Boltzmann equation in the hybrid HSE06 predicts that germanium dioxide (C2/m) (temperature: 300) has an orientationally averaged κph at T = 300 K from the BTE with HSE06 force constants of 29.90 W/(m K), a HSE06 lattice thermal conductivity along the least conductive direction at 300 K of 18.51 W/(m K), a κ_lat anisotropy (most conductive over least conductive direction) at T = 300 K in HSE06 of 2.5, a mean relative phonon linewidth at 300 K (HSE06) of 0.9 % and a relative coherence contribution to the lattice thermal conductivity at 300 K (BTE, HSE06) of 1.74 %. Experiment gives GeO2 (P42/mnm) a thermal conductivity of 52.9 W/(m K) (film, 1100 nm, along c, 300 K, time-domain thermoreflectance).
Boltzmann equation in the hybrid HSE06 gives AgCuVO4 (Pnma) (temperature: 300) (remark: without scattering by spins) an orientationally averaged κph at T = 300 K from the BTE with HSE06 force constants of 1.54 W/(m K), a lowest principal lattice thermal conductivity (LTC) at 300 K from an HSE06 phonon BTE calculation of 1.29 W/(m K) and an anisotropy factor κ_lat(max)/κ_lat(min) at T = 300 K from the BTE with the HSE06 hybrid functional of 1.31.
Boltzmann equation in the hybrid HSE06 gives SrAgHfTaO6 (P2_1) (temperature: 300) an orientationally averaged κph at T = 300 K from the BTE with HSE06 force constants of 2.38 W/(m K), a lowest principal lattice thermal conductivity (LTC) at 300 K from an HSE06 phonon BTE calculation of 1.81 W/(m K), an anisotropy factor κ_lat(max)/κ_lat(min) at T = 300 K from the BTE with the HSE06 hybrid functional of 1.50, a mean relative phonon linewidth at 300 K (HSE06) of 4.0 % and a relative coherence contribution to the lattice thermal conductivity at 300 K (BTE, HSE06) of 27.44 %.
Boltzmann equation in the hybrid HSE06 gives Li4Cu2NbVS8 (P-4m2) (temperature: 300) an orientationally averaged κph at T = 300 K from the BTE with HSE06 force constants of 3.94 W/(m K), a HSE06 lattice thermal conductivity along the least conductive direction at 300 K of 2.37 W/(m K), a κ_lat anisotropy (most conductive over least conductive direction) at T = 300 K in HSE06 of 3, a mean relative phonon linewidth at 300 K (HSE06) of 4.1 % and a relative coherence contribution to the lattice thermal conductivity at 300 K (BTE, HSE06) of 3.26 %.
Boltzmann equation in the hybrid HSE06 gives TmCuO2 (R-3m) (temperature: 300) an orientationally averaged κph at T = 300 K from the BTE with HSE06 force constants of 27.89 W/(m K), a HSE06 lattice thermal conductivity along the least conductive direction at 300 K of 23.9 W/(m K), an anisotropy factor κ_lat(max)/κ_lat(min) at T = 300 K from the BTE with the HSE06 hybrid functional of 1.50, an average phonon linewidth-to-frequency ratio at 300 K from the Boltzmann transport equation with HSE06 of 1.35 % and a relative coherence contribution to the lattice thermal conductivity at 300 K (BTE, HSE06) of 0.35 %.
Boltzmann equation in the hybrid HSE06 predicts that HgAl2SiAs4 (I-42m) (temperature: 300, grain: 50) has an orientationally averaged κph at T = 300 K from the BTE with HSE06 force constants of 8.71 W/(m K), a lowest principal lattice thermal conductivity (LTC) at 300 K from an HSE06 phonon BTE calculation of 8.06 W/(m K), an anisotropy factor κ_lat(max)/κ_lat(min) at T = 300 K from the BTE with the HSE06 hybrid functional of 1.12, an average phonon linewidth-to-frequency ratio at 300 K from the Boltzmann transport equation with HSE06 of 0.66 %, a relative coherence contribution to the lattice thermal conductivity at 300 K (BTE, HSE06) of 0.84 % and an orientation-averaged phonon thermal conductivity at 300 K for a crystallite size of 50 nm, calculated with the HSE06 hybrid functional of 3.3 W/(m K).
Boltzmann equation in the hybrid HSE06 gives FeIrSb5Te (C2/m) (temperature: 300, grain: 50) (remark: k-mesh untested) an orientationally averaged κph at T = 300 K from the BTE with HSE06 force constants of 13.92 W/(m K), a lowest principal lattice thermal conductivity (LTC) at 300 K from an HSE06 phonon BTE calculation of 13.22 W/(m K), an anisotropy factor κ_lat(max)/κ_lat(min) at T = 300 K from the BTE with the HSE06 hybrid functional of 1.11 and an orientation-averaged phonon thermal conductivity at 300 K for a crystallite size of 50 nm, calculated with the HSE06 hybrid functional of 3.7 W/(m K).
Boltzmann equation in the hybrid HSE06 predicts that TlPbCuSiO4 (P2_1/c) (temperature: 300) (remark: relaxed again to a volume 8% larger than its try's) has an orientationally averaged κph at T = 300 K from the BTE with HSE06 force constants of 0.50 W/(m K), a lowest principal lattice thermal conductivity (LTC) at 300 K from an HSE06 phonon BTE calculation of 0.31 W/(m K), an anisotropy factor κ_lat(max)/κ_lat(min) at T = 300 K from the BTE with the HSE06 hybrid functional of 2.28, a mean relative phonon linewidth at 300 K (HSE06) of 5.5 % and a proportion of κ_lat carried by interband phonon tunnelling at 300 K in HSE06 of 42 %.
Boltzmann equation in the hybrid HSE06+D3 gives SnGeO3 (R-3) (temperature: 300) an orientationally averaged κph at T = 300 K from the BTE with HSE06 force constants of 19.59 W/(m K), an average phonon linewidth-to-frequency ratio at 300 K from the Boltzmann transport equation with HSE06 of 1.10 % and a relative coherence contribution to the lattice thermal conductivity at 300 K (BTE, HSE06) of 1.00 %.
Boltzmann equation in the hybrid HSE06 predicts that molybdenum trifluoride (R32) (temperature: 300) (remark: without scattering by spins) has an orientationally averaged κph at T = 300 K from the BTE with HSE06 force constants of 3.96 W/(m K), a lowest principal lattice thermal conductivity (LTC) at 300 K from an HSE06 phonon BTE calculation of 3.36 W/(m K) and an anisotropy factor κ_lat(max)/κ_lat(min) at T = 300 K from the BTE with the HSE06 hybrid functional of 1.54.
Boltzmann equation in the hybrid HSE06 gives KGa5SnP6 (R3m) (temperature: 300) an orientationally averaged κph at T = 300 K from the BTE with HSE06 force constants of 13.17 W/(m K), a HSE06 lattice thermal conductivity along the least conductive direction at 300 K of 2.82 W/(m K), a κ_lat anisotropy (most conductive over least conductive direction) at T = 300 K in HSE06 of 6.5, a mean relative phonon linewidth at 300 K (HSE06) of 0.6 % and a relative coherence contribution to the lattice thermal conductivity at 300 K (BTE, HSE06) of 0.71 %.
Boltzmann equation in the hybrid HSE06 predicts that BeGeN2 (P-4m2) (temperature: 300) has an orientationally averaged κph at T = 300 K from the BTE with HSE06 force constants of 121.02 W/(m K), a lowest principal lattice thermal conductivity (LTC) at 300 K from an HSE06 phonon BTE calculation of 69.25 W/(m K), an anisotropy factor κ_lat(max)/κ_lat(min) at T = 300 K from the BTE with the HSE06 hybrid functional of 2.12, an average phonon linewidth-to-frequency ratio at 300 K from the Boltzmann transport equation with HSE06 of 0.20 % and a relative coherence contribution to the lattice thermal conductivity at 300 K (BTE, HSE06) of 0.00 %.
Boltzmann equation in the hybrid HSE06 gives chalcopyrite zinc germanium nitride (temperature: 300, grain: 20) an orientationally averaged κph at T = 300 K from the BTE with HSE06 force constants of 65.38 W/(m K), a lowest principal lattice thermal conductivity (LTC) at 300 K from an HSE06 phonon BTE calculation of 62.82 W/(m K), an anisotropy factor κ_lat(max)/κ_lat(min) at T = 300 K from the BTE with the HSE06 hybrid functional of 1.12, an average phonon linewidth-to-frequency ratio at 300 K from the Boltzmann transport equation with HSE06 of 0.64 %, a relative coherence contribution to the lattice thermal conductivity at 300 K (BTE, HSE06) of 0.46 % and an orientation-averaged phonon thermal conductivity at 300 K for a crystallite size of 20 nm, calculated with the HSE06 hybrid functional of 8.5 W/(m K).
Boltzmann equation in the hybrid HSE06 gives Ge2Ta2O9 (R-3c) (temperature: 300, grain: 20) an orientationally averaged κph at T = 300 K from the BTE with HSE06 force constants of 8.53 W/(m K), a lowest principal lattice thermal conductivity (LTC) at 300 K from an HSE06 phonon BTE calculation of 7.96 W/(m K), an anisotropy factor κ_lat(max)/κ_lat(min) at T = 300 K from the BTE with the HSE06 hybrid functional of 1.21, an average phonon linewidth-to-frequency ratio at 300 K from the Boltzmann transport equation with HSE06 of 1.60 %, a relative coherence contribution to the lattice thermal conductivity at 300 K (BTE, HSE06) of 5.00 % and an orientation-averaged phonon thermal conductivity at 300 K for a crystallite size of 20 nm, calculated with the HSE06 hybrid functional of 2.7 W/(m K).
Boltzmann equation in the hybrid HSE06 predicts that YHSe (P-6m2) (temperature: 300, grain: 20) has an orientationally averaged κph at T = 300 K from the BTE with HSE06 force constants of 26.46 W/(m K), a lowest principal lattice thermal conductivity (LTC) at 300 K from an HSE06 phonon BTE calculation of 24.79 W/(m K), an anisotropy factor κ_lat(max)/κ_lat(min) at T = 300 K from the BTE with the HSE06 hybrid functional of 1.20, an average phonon linewidth-to-frequency ratio at 300 K from the Boltzmann transport equation with HSE06 of 0.23 %, a relative coherence contribution to the lattice thermal conductivity at 300 K (BTE, HSE06) of 0.12 % and an orientation-averaged phonon thermal conductivity at 300 K for a crystallite size of 20 nm, calculated with the HSE06 hybrid functional of 7.4 W/(m K).
Boltzmann equation in the hybrid HSE06 gives CdGa2GeAs4 (I-42m) (temperature: 300) an orientationally averaged κph at T = 300 K from the BTE with HSE06 force constants of 13.99 W/(m K), a lowest principal lattice thermal conductivity (LTC) at 300 K from an HSE06 phonon BTE calculation of 13.41 W/(m K), an anisotropy factor κ_lat(max)/κ_lat(min) at T = 300 K from the BTE with the HSE06 hybrid functional of 1.06, an average phonon linewidth-to-frequency ratio at 300 K from the Boltzmann transport equation with HSE06 of 0.77 % and a relative coherence contribution to the lattice thermal conductivity at 300 K (BTE, HSE06) of 0.83 %.